First-principles data

* Ta2WSi6 (space group C222): r²SCAN density of states within about 0.2 eV of the Fermi level 0.257 states/eV per atom
* Nb₂TaW₃ (space group #35), lattice parameters set to TaW₃Mo₂ values: r²SCAN phonon-limited resistivity at 300 K 10.1 μΩ cm
* ZrTe2 (space group Fd-3m): HSE06 lowest optical phonon at the zone centre (negative if imaginary) 55.46 cm⁻¹
* Al₃Ru (space group #223): HSE06 density of states within about 0.2 eV of the Fermi level 0.253 states/eV per atom
* InN₃ScY (space group #156), under biaxial strain of -2% in the (0001) plane: DD-RSH-CAM calculated smallest direct gap 3.055 eV
* HgNiSi₂Y (space group #119): PBEsol volume 16.9 Å³ per atom
* S₃Se₂TeZr₃ (space group #8), under biaxial strain of +1.5% in the (001) plane: HSE06+D3(BJ) calculated smallest direct gap 0.958 eV
* ordered Hf₀.₇₅Ti₀.₂₅Se₁.₂₅Te₀.₇₅ (space group #156), at 4 GPa: LAK density of states within about 0.4 eV of the Fermi level 0.265 states/eV per atom
* GaIrRhZn (space group #216): r²SCAN density of states within about 0.2 eV of the Fermi level 0.237 states/eV per atom, mean Fermi velocity 9.472 10⁵ m/s, Drude plasma energy (mean over directions) 6.497 eV, resistivity times mean free path, ρλ (mean over directions) 11.35 10⁻¹⁶ Ω m²
* Ag₂ClCs₃ (space group #123): r²SCAN lowest optical phonon at the zone centre (negative if imaginary) 28.69 cm⁻¹
* Au₃Br₆CsK₂ (space group #12): r²SCAN (remark: doubtful) hole mass (harmonic mean over directions) 2.042 m_e
* LiHg2AlSe4 (space group I-4), +3% biaxial strain in the (110) plane: PBEsol lowest optical phonon at the zone centre (negative if imaginary) 27.90 cm⁻¹
* VGeBi (space group I4mm): HSEsol volume 18.2 Å³ per atom
* AuNTi₃ (space group #221), under biaxial strain of +3% in the (001) plane: PBEsol volume 14.2 Å³ per atom
* Pt3Au6ZnHg2 (space group Cmm2), +2% biaxial strain in the (100) plane, other dimensions held: PBEsol density of states within about 0.4 eV of the Fermi level 0.330 states/eV per atom, energy relative to the unstrained cell 13.09 meV/atom, mean in-plane stress, positive in tension 5.844 GPa
* CaLa2ZrO6 (space group R3): PBEsol hole mass (harmonic mean over directions) 2.242 m_e, shear modulus (Hill average) 55.32 GPa, Young's modulus (Hill average) 142.6 GPa, elastic constant C11 236.0 GPa, elastic constant C12 118.2 GPa
* SrMgTiPt2 (space group I-4m2): PBEsol bulk modulus 95 GPa
* NbGe (space group P213): r²SCAN volume 16.9 Å³ per atom
* BiLu₂O₆Y (space group #146): HSE06 calculated smallest direct gap 4.290 eV, hole mass (harmonic mean over directions) 6.861 m_e
* BaInP (space group P3m1): BLYP+D3 electron effective mass 0.54 electron masses
* Ag₃NbSeTe₃ (space group #160): PET-OMat-S (machine-learned potential) formation energy -0.20 eV per atom
* CrHf₄W (space group #123): PBEsol (remark: without LO-TO splitting) highest zone-center phonon 163 cm⁻¹
* Al₄CdP₄Te (space group #160), lattice parameters set to CdAl₄P₄Se values: HSE06 calculated smallest direct gap 1.712 eV
* ordered Mg₁.₅Hg₀.₅PbS₃ (space group #156): optB86b-vdW (remark: doubtful: it includes the strain energy of another functional's geometry) formation energy -0.92 eV per atom
* Ba₂CrO₆Sb (space group #225), +1.5% biaxial (111) strain at constant perpendicular cell length: TASK magnetic moment 0.30 μB per atom
* O₆PbPdPt₂ (space group #65): r²SCAN (remark: without LO-TO splitting) highest zone-center phonon 652 cm⁻¹
* Cl₆Fr₂GaTl (space group #225), lattice parameters set to Fr₂TlInCl₆ values: r²SCAN static dielectric constant 16.8
* BaMgB2O5 (space group C2), +0.5% biaxial strain in the (100) plane: SevenNet-0+D3(BJ) (machine-learned potential) lowest optical phonon at the zone centre (negative if imaginary) 102.8 cm⁻¹
* TeV₂ (space group #139): r²SCAN density 7.974 g/cm³, mean distance to the nearest neighbour 2.695 Å, lattice constant a 3.371 Å, lattice constant c 8.413 Å, mean distance from the V site to its 10 nearest neighbours 2.766 Å
* zirconium monosulfide (space group #129), under biaxial strain of +2% in the (001) plane: PET-MAD-S 1.6 (machine-learned potential) volume 18.8 Å³ per atom; vs experimental value: unstrained ZrS (P4/nmm): volume 19.88 Å³/atom (diffraction)
* lutetia (space group #62), lattice parameters set to Y₂O₃ values: r²SCAN mean distance to the nearest neighbour 2.244 Å, mean distance from the Lu site to its first shell of neighbours 2.393 Å
* LiO₆ScSn₂ (space group #146): MGGAC electron effective mass 0.42 electron masses